Simulation summary

| formula | symmetry | system | experiment | theory | remark | result |
|---|---|---|---|---|---|---|
| Ti4In3 | - | (0001) slab, about 12 Å thick ({0001} on the underlying hexagonal axes), with Ga for the outermost In | - | PBEsol | - | calculated electronic band gap 0.00 eV |
| MnP-type PtSi | - | - | volume 14.95 Å³/atom (diffraction) | PBEsol | - | mean atomic volume 14.9 Å³ per atom |
| Cu2ZnO3 (100) | #59 | 5.9 Å film | - | HSE06 | - | calculated electronic band gap 0.00 eV |
| Sc4TaP3N2 | #44 | - | - | vdW-DF2 | - | electronic DOS in a window of about ±0.4 eV centered on the Fermi energy 0.280 states/eV per atom |
| Fe2Pd6Au | #69 | point defect H_i (q = 0), 27-atom cell, from the pure elements | - | r²SCAN | - | formation energy 0.13 eV |
| La2AgSi3 | #187 | point defect Va_La (q = 0), 24-atom cell | - | HISS | - | electronic DOS in a window of about ±0.4 eV centered on the Fermi energy 0.415 states/eV per atom |
| La2ScZn (110) | #99 | 7.5 Å film | - | HSE06 | - | electronic DOS in a window of about ±0.2 eV centered on the Fermi energy 0.929 states/eV per atom |
| Ir5ZnAl4 | #123 | - | - | PBEsol | - | lowest zone-center optical phonon frequency (negative if imaginary) 64.51 1/cm |
| Hg2Zn4SeTe5 | Cm | Cd substituting for Hg (next to 2 Se and 2 Te), 1 in 6 | - | HSE06 | - | calculated largest gap near E_F 1.212 eV; calculated E_LUMO − E_HOMO 1.212 eV |
| KHgSe (001) | #12 | 14.5 Å film | - | PBEsol | - | surface energy per unit area 0.15 J m-2 |
| SnGe | #160 | point defect Ge_i (q = 0), 32-atom cell, Sn-rich | - | PBEsol | - | formation energy 1.90 eV |
| MgHfNiCu | #216 | - | - | PBEsol | - | enthalpy of formation -0.23 eV atom⁻¹ |
| Sc4Zn3Al (11-20) | #166 | 9.4 Å film | - | HSE12 | - | electronic DOS in a window of about ±0.2 eV centered on the Fermi energy 0.620 states/eV per atom |
| GeTe2 | I-42d | - | - | LDA | - | enthalpy of formation 0.06 eV atom⁻¹ |
| MgTl2SiTe4 | #121 | - | - | LDA | doubtful: the gap is so narrow that the bands may be inverted | m_e* 0.27 m0 |
| Li4Cl3Br | #221 | point defect Mg_Li (next to 6 Cl), 1 in 32 | - | PBEsol | - | calculated largest gap near E_F 4.810 eV; calculated E_LUMO − E_HOMO 0.433 eV |
| Pd5Sn | #12 | - | - | r²SCAN | - | mean atomic volume 15.6 Å³ per atom |
| ScZr3Zn8 | #156 | point defect Hf_Zr (next to 12 Zn and 4 Zr), 1 in 9 | - | r²SCAN | - | lattice constant a 5.223 Å; lattice parameter c 8.352 Å; mean distance between the dopant and its 16 nearest neighbours 3.062 Å; ΔV/V (per-atom volumes) -0.211 % |
| Ba2Cu2O3 | - | (100) slab, about 13 Å thick (on the ordered crystal's own axes) | - | r²SCAN | - | ionisation energy 3.48 eV |
| ZrRh3Ge2 | #194 | point defect Va_Rh (q = 0) (11-fold site), 36-atom cell, from the pure elements | - | mBEEF | doubtful: it includes the strain energy of another functional's geometry | formation energy 2.58 eV |
| Sr3As2 | Immm | (010) surface, 11.9 Å film | - | HSE06 | - | mean NN distance 3.058 Å; geometric slab thickness excluding atomic radii 9.432 Å; shortest interatomic distance d_min 2.962 Å |
| rock-salt RbBr | #225 | point defect O_Br, 1 in 16 | - | vdW-DF-cx | doubtful: the run may have ended in a false, metastable or unconverged electronic or spin state | calculated E_LUMO − E_HOMO 0.000 eV |
| Sc6MnAs2 | #189 | - | - | PBEsol | - | calculated electronic band gap 0.00 eV |
| BaAg2Al2 | P4/nmm | neutral O interstitial, 30-atom cell | - | r²SCAN | - | maximum change in position of a host atom 0.736 Å |